When Ag₂MnSiO₄ [Pmn2₁, #31] is calculated with DFT-r2SCAN, the highest spin magnetic moment among all atomic sites is 4.490 μ_B.
When LuFe₉Ge₂ [I4₁/amd, #141] is calculated with DFT-PBE, the highest spin magnetic moment among all atomic sites is 2.260 μ_B.
We ran PBE+U on MnTiO₃-I and found that its highest spin magnetic moment among all atomic sites is 4.493 μ_B. Experiment gives it an ordered moment of 4.55 μB (for Mn, at 4.2 K, by neutron diffraction).
We ran revTPSS on CoZn2O3 [Cmc21] (spins ferromagnetic) and found that its highest spin magnetic moment among all atomic sites is 2.555 μ_B.
We ran DFT-HSE06 on CaFeSi₂O₆ [C2/c, #15] (ferromagnetically ordered) and found that its highest spin magnetic moment among all atomic sites is 3.692 μ_B.
When BiFe₂SbO₆ [Cm, #8] (biaxially strained by +1% in the (100) plane) is calculated with PW91, the highest spin magnetic moment among all atomic sites is 3.851 μ_B.
We ran PBE+U on MnBO3 [C2/c] and found that its highest spin magnetic moment among all atomic sites is 3.960 μ_B.
We ran PBE+U on KMnVO₄ [Pnma, #62] and found that its highest spin magnetic moment among all atomic sites is 4.610 μ_B.
We ran r²SCAN+rVV10 on La₂TiFeO₆ [P4/mmm, #123] (P = 5 GPa) (remark: doubtful) and found that its highest spin magnetic moment among all atomic sites is 3.382 μ_B.
When FePS₃ [C2/m, #12] (biaxially strained by +1.2% in the (001) plane) is calculated with DFT-r2SCAN (remark: not the ground state), the highest spin magnetic moment among all atomic sites is 3.324 μ_B. In experiments on unstrained FePS3 (monoclinic layered, C2/m), the ordered moment is 4.52 μB (single crystal, for Fe, 2 K, single-crystal neutron diffraction).
We ran DFT-PBEsol on KEuHfNbO₆ [P4₂/mmc, #131] and found that its highest spin magnetic moment among all atomic sites is 6.721 μ_B and its relative energy E_rel (reference: F4̄3m ordering) is 5.628 meV atom⁻¹.
When Lu₂FeB₂C₂ [Ibam, #72] is calculated with DFT-PBE, the highest spin magnetic moment among all atomic sites is 1.310 μ_B.
We ran DFT-PBE on a 2D form of VSeTe (uniaxial strain ε_xx = +3%, x ∥ shortest lattice vector) and found that its highest spin magnetic moment among all atomic sites is 1.077 μ_B, its strain energy per atom is 5.791 meV atom⁻¹ and its 2D uniaxial stress σ (positive in tension) is 1.762 N/m.
We ran DFT-PBE on zircon-type TmVO₄ (+1% uniaxial strain parallel to [110]) and found that its highest spin magnetic moment among all atomic sites is 1.853 μ_B, its strain energy per atom is 0.246 meV atom⁻¹ and its uniaxial stress σ (positive in tension) is 0.681 GPa.
We ran PBE+U on Mn₃Cu₃O₈ [R3̄m, #166] and found that its highest spin magnetic moment among all atomic sites is 3.680 μ_B.
We ran DFT-PBEsol on cubic perovskite KNiF₃ (remark: not the ground state) and found that its highest spin magnetic moment among all atomic sites is 1.729 μ_B. In experiments on it, the ordered moment is 2.2 μB (perovskite, for Ni).
We ran HSEsol on Sc₂Ni₂N₃Cl₃ [P6̄m2, #187] and found that its highest spin magnetic moment among all atomic sites is 1.755 μ_B.
We ran PBE+U on PtFe₃Mn₄O₁₂ [P1̄, #2] and found that its highest spin magnetic moment among all atomic sites is 4.660 μ_B.
We ran PBE0 on spinel ZnCr₂S₄ (-1% uniaxial strain parallel to [001]) and found that its highest spin magnetic moment among all atomic sites is 2.831 μ_B.
When Li₂SnV₃O₈ [Cc, #9] is calculated with DFT-r2SCAN, the highest spin magnetic moment among all atomic sites is 1.720 μ_B.
We ran DFT-PBE on Ni₃BP [Cmcm, #63] and found that its highest spin magnetic moment among all atomic sites is 0.000 μ_B.
When Li₂MnF₅ [C2/c, #15] is calculated with DFT-PBEsol (remark: not the ground state), the highest spin magnetic moment among all atomic sites is 3.153 μ_B.
We ran DFT-r2SCAN on CsMnPdF₅ [Imma, #74] and found that its highest spin magnetic moment among all atomic sites is 4.560 μ_B.
We ran PBE+U on Gd2RuAg3 [P63/mmc] and found that its highest spin magnetic moment among all atomic sites is 7.000 μ_B.